Computed values

Formula  Space group  System  Method  Result  experiment
SrSn3  R-3m  -  r²SCAN  interband ε2 (3 eV) 11; interband ε2 (5 eV) 5.4  -
Mg2IrAl3  P63/mmc  -  r²SCAN  mean Bader basin volume (Mg) 6.2 Å³; mean Bader basin volume (Ir) 43.3 Å³; mean Bader basin volume (Al) 14.7 Å³  -
4Hc-tantalum(IV) selenide  -  -  r2SCAN+rVV10  plasma frequency 2.08 eV; rms Fermi velocity 2.83 ×10⁵ m/s; resistivity times mean free path 35.2 ×10⁻¹⁶ Ω m²; lowest plasma frequency 1.23 eV; highest plasma frequency 2.39 eV; resistivity times mean free path along best axis 25.6 ×10⁻¹⁶ Ω m²  TaSe2 (P63/mmc): plasma energy = 0.746 eV (along c, from the spectral weight below 2,000 cm⁻¹, by infrared reflectivity, on a single crystal)
BaNiPdSb2  I-4m2  121Sb Mössbauer spectrum  r²SCAN  isomer shift against InSb (Sb) 0.60 mm/s; quadrupole coupling (Sb) -9.40 mm/s; field gradient Vzz (Sb) 21.4 ×10²¹ V/m²; field gradient's asymmetry (Sb) 0.15  -